[r2SCAN] LaK2RbBr6 [R3, rhombohedral], +0.5% biaxial strain parallel to (0001): lattice constant a = 8.258 Å, lattice constant c = 21.27 Å, density = 3.100 g/cm³, mean distance to the nearest neighbour = 3.066 Å, shortest distance from Rb to its first shell of neighbours = 3.364 Å, longest distance from Rb to its first shell of neighbours = 3.503 Å
[r2SCAN] Nb4Mo [I4/m]: density of states within about 0.2 eV of the Fermi level = 1.123 states/eV per atom
[LAK] AlBN2 [P-4m2, tetragonal], at 2.5 GPa: volume = 8.0 Å³/atom
[r2SCAN+D3(BJ)] C2Cl4S2 [P21/c, monoclinic], at 3 GPa (remark: without LO-TO splitting): highest zone-center phonon frequency = 847 cm-1
[PBEsol] In5Br3I2 [C2/m] (remark: doubtful): mean electronic relative permittivity = 7.726, long-wavelength refractive index (mean over directions) = 2.780
[PBEsol] ordered AlP0.2As0.6Sb0.2 [Imm2, orthorhombic]: bulk modulus = 70 GPa
[PBEsol] MoCuPt [I4mm]: elastic constant C13 = 193.7 GPa, elastic constant C33 = 308.1 GPa, elastic constant C44 = 154.1 GPa, Drude plasma energy (mean over directions) = 5.353 eV, Drude plasma energy (in the basal plane) = 5.834 eV, resistivity times mean free path, ρλ (mean over directions) = 9.988 10⁻¹⁶ Ω m²
[r2SCAN] Al4As3Bi [P-43m, cubic], lattice fixed to that of Ga4As3Bi: mean distance to the nearest neighbour = 2.511 Å, mean distance from the Al site to its 4 nearest neighbours = 2.531 Å
[RPA@r2SCAN] ordered Mg2Si0.5Ge0.5O4 [F-43m, cubic]: energy of mixing from Mg2SiO4 and Mg2GeO4 in the Fd-3m structure = 2.603 meV/atom
[PBEsol] CrTa [Pm-3m, cubic] (remark: without LO-TO splitting): highest zone-center phonon frequency = 260 cm-1
[LDA] InGaS2 [Ima2]: formation energy = -0.63 eV/atom
[HSE06@PBE] sodium hexafluoroarsenate(V) (NaAsF6) [R-3, rhombohedral]: computed smallest direct gap = 7.607 eV
[r2SCAN+D3(BJ)] CdZnCsBO3Cl2 [R3, rhombohedral]: mean electron effective mass = 0.54 m_e
[PBEsol+DMFT] GaRu2Ca2Si [P4mm, tetragonal]: largest lasting moment of a d shell in the paramagnet = 0.075 μB, largest instantaneous moment of a d shell = 1.384 μB, mass enhancement of the quasiparticles = 1.081
[PBEsol] ScNb5 [Cmmm] (remark: doubtful): electron-phonon coupling constant λ = 1.938, electrons' mean free path at 300 K = 1.058 nm
[PET-MAD-S 1.6 (machine-learned potential)] Ga2AuCu3Ca4 [Cm, monoclinic], +2% equibiaxial strain in (001), other strain components zero (remark: without LO-TO splitting): highest zone-center phonon frequency = 206 cm-1
[HSE06] Cd2Mg2KAs3 [R-3m, rhombohedral]: volume = 25.9 Å³/atom
[LDA] Na3IF2 [P-3m1, trigonal]: bulk modulus = 35 GPa
[PET-MAD-S 1.6+D3(BJ) (machine-learned potential)] ordered Na0.5Li1.5Se [P-4m2, tetragonal] (remark: without LO-TO splitting): highest zone-center phonon frequency = 410 cm-1
[HSE06] SrAl2O4 [Fd-3m] (remark: doubtful: it includes the strain energy of another functional's geometry): formation energy = -2.84 eV/atom; vs measured: SrAl2O4 (P21): formation enthalpy = -2340.5 kJ/mol (298 K)
[r2SCAN+D3(BJ)-ATM] ZrSc2MgN4 [I-42m, tetragonal]: mean electron effective mass = 1.52 m_e
[PBEsol] Cu3Ba2S5 [Cmmm, orthorhombic], +3% biaxial strain parallel to (001): density of states within about 0.2 eV of the Fermi level = 0.416 states/eV per atom, energy relative to the unstrained cell = 21.48 meV/atom, mean in-plane stress, positive in tension = 4.691 GPa
[rev-vdW-DF2] stannous telluride (SnTe) [Pnma, orthorhombic], at 2 GPa: volume = 29.9 Å³/atom; vs measured: SnTe (Fm-3m) at ambient pressure: volume = 31.11 Å³/atom (diffraction)
[HSE06] Mo3Ru3N4 [P4mm, tetragonal], lattice fixed to that of Nb3Mo3N4: computed band gap = 0.00 eV